Computed values

RhLaAs (space group I41md) ((001)-plane biaxial strain: -0.75%) was studied in HSE, where its calculated band gap equals 0.00 eV. Cr3Si-type RhNb3 was studied in GGA-PBEsol (remark: without LO-TO splitting), where its highest zone-center phonon frequency equals 284 cm⁻¹. Within r²SCAN, Ga2Al3P5 (space group R3m) is found to have a lattice constant a of 3.867 Å, a lattice constant c of 47.35 Å, a density of 3.049 g/cm³, a mean distance to the nearest neighbour of 2.366 Å, a shortest distance from Ga to its first shell of neighbours of 2.359 Å and a longest distance from Ga to its first shell of neighbours of 2.368 Å. Within HSE, Rb2LiNaS2 (space group C2) is found to have a mean electron effective mass of 0.32 electron masses. Al2SrSb2 (space group R-3m) was studied in PET-OMat-S (machine-learned potential), where its formation energy equals -0.43 eV per atom. Within GGA-PBEsol, alpha-Ti ((10-10)-plane biaxial strain: +1.5%) is found to have a volume of 17.0 Å³ per atom. Measurements on unstrained Ti (P63/mmc) find a volume of 17.64 Å³/atom (diffraction). Within HISS, IrTaGe (space group F-43m) ((110)-plane biaxial strain: +2%) is found to have a calculated smallest direct gap of 2.572 eV. Within GGA-PBEsol, AlZnCu4TiSc (space group P4/mmm) is found to have a bulk modulus of 130 GPa. NiSc2SiO6 (space group R-3) was studied in SCAN, where its net magnetic moment equals 0.20 μB per atom. Within GGA-PBEsol, stannite ZnCu2GeTe4 (+0.75% [100] uniaxial strain) is found to have a volume of 26.6 Å³ per atom. AlCdSbTe (space group R3m) was studied in PET-OMAD-S (machine-learned potential), where its volume equals 31.4 Å³ per atom. Within DFT-LDA, Ga2Al3P4As (space group Imm2) is found to have a volume of 20.4 Å³ per atom. Within r²SCAN, PbGe4C (space group P3m1) (using the SnGe4C cell parameters) is found to have a lowest optical phonon at the zone centre (negative if imaginary) of 32.44 cm⁻¹. Within r²SCAN, YCsTeSe (space group R3m) is found to have a formation energy of -1.84 eV per atom. Within r²SCAN, TaRbSI2Cl2 (space group C2) is found to have a bulk modulus of 7 GPa. Within r²SCAN, Ca2SrBaSb2O (space group I4mm) is found to have a calculated band gap of 1.00 eV.